formula; space group; system; functional; remark; result; observed
FeCoO4; -; sheet, +2% biaxial strain in its plane; DFT (PBE); -; total magnetic moment per atom 0.5 μ_B/atom; -
ordered Hf₀.₅Ti₀.₅SiO₄; #119; -; DFT-LDA; -; theoretical smallest valence-to-conduction band gap at the same k-point 2.600 eV; -
ordered Mg₀.₅Cd₀.₅Se; #160; +1% biaxial strain in the (10-10) plane; DFT (PBEsol); -; "energy relative to the unstrained structure 1.127 meV atom⁻¹; average in-plane stress (tensile positive) 0.676 GPa"; -
β-quartz O₂Si; -; -2.4% uniaxial strain along [1-100]; SevenNet-0 (machine-learned potential); -; atomic volume 14 Å³/atom; unstrained O2Si (P6222): volume = 13.23 Å³/atom (diffraction)
GdFePt; Imma; +1.2% biaxial strain in the (001) plane; DFT (PBE); -; "longest center-to-vertex distance in the Gd coordination polyhedron 3.342 Å; strain along the (001) plane normal -1.215 %"; -
stannite CdCu₂Se₄Sn; -; +0.5% biaxial strain in the (001) plane; DFT (PBEsol); -; atomic volume 24 Å³/atom; unstrained CdCu2Se4Sn (I-42m): volume = 24.26 Å³/atom (diffraction)
CaClF; #194; +2% biaxial strain in the (11-20) plane; DFT (PBE); without LO-TO splitting; ω_max(Γ) 321 cm^-1; -
ordered WSe₁.₇₅S₀.₂₅; #8; -; HSE06@PBE; -; theoretical smallest valence-to-conduction band gap at the same k-point 1.639 eV; -
MoO₉W₂; #164; -; CHGNet 0.3.0 (machine-learned potential); -; bulk modulus K 190 GPa; -
ordered ScIn₀.₅Ga₀.₅O₃; #146; +0.5% biaxial strain in the (0001) plane; DFT (PBE); -; electron effective mass 0.43 m_0; -
CsCu₃O₂; #164; -; SevenNet-l3i5 (machine-learned potential); -; atomic volume 22 Å³/atom; volume = 21.65 Å³/atom (diffraction)
Gd₃LaO₆; #156; -; RPBE+U; -; "hole effective mass (harmonic mean over directions) 1.152 m_0; highest spin moment of any atom 6.835 μB"; -
Ga4PAs2Sb; Amm2; -; GFN1-xTB (tight binding); -; "polycrystalline shear modulus in the Voigt-Reuss-Hill approximation 28.89 GPa; Young's modulus (Voigt–Reuss–Hill average) 74.50 GPa"; -
ordered NiGe₀.₂₅Si₀.₇₅; #6; -; DFT (PBEsol); -; heat of formation -0.5 eV per atom; -
rock-salt TiN; Fm-3m; at 12 GPa; DFT-LDA; without LO-TO splitting; ω_max(Γ) 593 cm^-1; -
Ni₅Pd₂; #71; -; MACE-MPA-0 (machine-learned potential); -; bulk modulus K 190 GPa; -
Ga₂InN₃; #164; +2% uniaxial strain along [11-20]; DFT (PBE); -; "lattice parameter a 3.123 Å; unit-cell edge length c 7.677 Å; density ρ 7.486 g/cc; average nearest-neighbor distance 2.150 Å; min. In–1NN distance 2.309 Å; longest center-to-vertex distance in the In coordination polyhedron 2.315 Å"; -
N₂SiZn; #156; -1% uniaxial strain along [0001]; GW (G₀W₀@PBE); -; theoretical E_gap 1.8 eV; -
CdPbSe₂; #123; -; DFT-LDA; -; "elastic tensor component C33 142.2 GPa; elastic tensor component C44 20.50 GPa"; -
S₃SeVW; #156; -; r²SCAN+D3(BJ)-ATM; -; heat of formation -1.0 eV per atom; -
Mg2TiSiO6; R3; -; SevenNet-0 (machine-learned potential); -; "polycrystalline shear modulus in the Voigt-Reuss-Hill approximation 83.36 GPa; Young's modulus (Voigt–Reuss–Hill average) 214.6 GPa; elastic tensor component C11 320.0 GPa; elastic tensor component C12 138.7 GPa; elastic tensor component C13 82.83 GPa; elastic tensor component C33 277.8 GPa"; -
HgPbSSe; #25; -; DFT (PBEsol); -; atomic volume 25 Å³/atom; -
In2AlP2As; P3m1; -; PET-OMAD-S (machine-learned potential); -; "polycrystalline shear modulus in the Voigt-Reuss-Hill approximation 30.56 GPa; Young's modulus (Voigt–Reuss–Hill average) 79.32 GPa; elastic tensor component C11 111.9 GPa; elastic tensor component C12 44.79 GPa; elastic tensor component C13 37.25 GPa; elastic tensor component C33 126.0 GPa"; -
L12-ordered Fe₃Pt; -; +2.4% biaxial strain in the (001) plane, other dimensions held; WC; -; "D(E) averaged from about 0.2 eV below to about 0.2 eV above EF 1.094 states/eV per atom; avg. Fermi velocity vF 3.137 10⁵ m/s; DOS spin polarization near EF -65.21 %; highest spin moment of any atom 2.808 μB"; unstrained Fe3Pt (Pm-3m): ordered moment = 2.7 μB (for Fe)